1. double perovskite ReCaBa2O6 (I4/m, No. 87): DFT-PBEsol N(E) within ~0.2 eV of EF 0.442 states/eV per atom
2. Pt3Co4Nb2 (P-3m1, No. 164): DFT-PBEsol lowest ω_opt(Γ) (< 0 if imaginary) -114.4 cm⁻¹
3. MgSrO4 (C2, No. 5): TASK median of the optical transition energies 11.83 eV
4. ZrPt2TeSe5 (Cm, No. 8): HSEsol computed energy band gap 1.06 eV
5. Ni2PbCl6 (P-31m, No. 162): MACE-MPA-0 (machine-learned potential) formation energy -0.87 eV atom⁻¹
6. NiPdFe3Mn3 (Cmcm, No. 63): PBEsol+DMFT max. long-lived d moment (PM state) 3.283 μ_B, largest instantaneous d-shell magnetic moment 3.504 μ_B
7. NbNa3S2Se2 (Cmm2, No. 35): vdW-DF-C09 me* 2.46 m₀
8. Ni2Co3Fe3 (Fmmm, No. 69): DFT-r2SCAN (remark: doubtful: it relaxed to a cell whose proportions differ from the given one's by over 8%) N(E) within ~0.2 eV of EF 0.673 states/eV per atom, electron spin polarization in an energy window around EF -63.24 %, maximum spin magnetic moment on a single atom 3.100 μ_B
9. Co2FeSi (Pm-3m): DFT-r2SCAN N(E) within ~0.4 eV of EF 0.411 states/eV per atom, electron spin polarization in an energy window around EF -31.86 %, maximum spin magnetic moment on a single atom 3.169 μ_B; vs experiment: Co2FeSi (L2_1 full Heusler, Fm-3m): ordered moment 2.6 μB (for Fe, 300 K, XMCD at L2)
10. AuZnSb (P6_3mc, No. 186): MACE-MPA-0 (machine-learned potential) K0 60 GPa
11. Sn2Cu2YCa (P-3m1, No. 164): DFT-PBEsol formation energy -0.55 eV atom⁻¹
12. TiCo2Mo (I4/mmm, No. 139), pressure: 5 GPa: DFT-r2SCAN N(E) within ~0.2 eV of EF 1.065 states/eV per atom, Fermi velocity averaged over the Fermi surface 3.450 10⁵ m/s
13. ordered GeSe0.5Te0.5 (Pmn2_1, No. 31), biaxially strained by +2.4% in the (010) plane: r2SCAN+rVV10 a 4.071 Å, b 11.25 Å, c-axis length 4.734 Å, density ρ 5.391 g cm⁻³, mean nearest-neighbour distance 2.640 Å, shortest center-to-vertex distance in the Ge coordination polyhedron 2.535 Å
14. YGeTeO6 (P312, No. 149): MACE-MPA-0 (machine-learned potential) (remark: without LO-TO splitting) highest optical phonon frequency at Γ 597 cm⁻¹
15. niobium monoxide (P4/nmm, No. 129), using the VO cell parameters: r2SCAN+rVV10 N(E) within ~0.2 eV of EF 0.333 states/eV per atom, Fermi velocity averaged over the Fermi surface 7.373 10⁵ m/s
16. BaGeAs2O8 (C2/m), +1.6% biaxial strain in the (001) plane, other dimensions held: HSE12 onset of the high-absorption region (α ≥ 10/μm) 6.541 eV, optical reflectance for 589 nm light 6.977 %, real refractive index (589 nm) 1.718, absorption index k at 589 nm 0.000, real refractive index (193 nm) 2.073, absorption index k at 193 nm 0.097